According to GGA-PBEsol, rhombohedral Sn₃NO₄F₃ [R3] (under 5 GPa) (remark: without LO-TO splitting) has a highest optical phonon frequency at Γ of 1340 cm^-1. At the optPBE-vdW level, hexagonal YCuP [P6̄m2] (remark: without LO-TO splitting) shows a highest optical phonon frequency at Γ of 334 cm^-1. At the GGA-PBEsol level, orthorhombic YSc₂GaN₄ [Cmmm] ((001)-plane biaxial strain: -2.4%) (remark: without LO-TO splitting) shows a highest optical phonon frequency at Γ of 632 cm^-1. According to GGA-PBEsol, rhombohedral Nb₂V₃Al [R3̄m] (remark: without LO-TO splitting) has a highest optical phonon frequency at Γ of 457 cm^-1. At the GGA-PBEsol level, tetragonal AgAcPH [P4/nmm] (shear strain of +2.4% between the [100] and [001] directions) (remark: without LO-TO splitting) shows a highest optical phonon frequency at Γ of 917 cm^-1. According to r²SCAN, orthorhombic HfMoGe [Pnma] (+1.5% axial strain along [010] at fixed cross-section) (remark: without LO-TO splitting) has a highest optical phonon frequency at Γ of 302 cm^-1. According to PET-MAD-S 1.6 (machine-learned potential), fluorite-type PtAl₂ (remark: without LO-TO splitting) has a highest optical phonon frequency at Γ of 285 cm^-1. At the r²SCAN level, monoclinic LuH₂O₂Cl [P2₁/m] (remark: without LO-TO splitting) shows a highest optical phonon frequency at Γ of 3707 cm^-1. According to PET-OMAD-S (machine-learned potential), rhombohedral MgTe [R3m] (remark: without LO-TO splitting) has a highest optical phonon frequency at Γ of 264 cm^-1. According to GGA-PBEsol, orthorhombic InGa₂N₃ [Imm2] (remark: without LO-TO splitting) has a highest optical phonon frequency at Γ of 649 cm^-1. According to GGA-PBEsol, trigonal Ga₅AlPN₅ [P3m1] (remark: without LO-TO splitting) has a highest optical phonon frequency at Γ of 722 cm^-1. At the GGA-PBEsol level, orthorhombic Rh₃AsP [I2₁2₁2₁] (under biaxial strain of +2.4% in the (100) plane, other dimensions fixed) (remark: without LO-TO splitting) shows a highest optical phonon frequency at Γ of 376 cm^-1. At the r2SCAN+rVV10 level, hexagonal MoTe₂ (ε_[112̄0] = +0.5%, uniaxial) (remark: without LO-TO splitting) shows a highest optical phonon frequency at Γ of 292 cm^-1. As measured, unstrained MoTe2 (P63/mmc) has a highest zone-centre phonon of 290 cm⁻¹ (micro-Raman). According to r²SCAN, rhombohedral TiMo₆ [R3̄m] (remark: without LO-TO splitting) has a highest optical phonon frequency at Γ of 284 cm^-1. According to r²SCAN, orthorhombic BaZnLa₂O₅ [Immm] (remark: without LO-TO splitting) has a highest optical phonon frequency at Γ of 665 cm^-1. At the GGA-PBEsol level, orthorhombic Pd₅Hg [Cmmm] (remark: without LO-TO splitting) shows a highest optical phonon frequency at Γ of 207 cm^-1.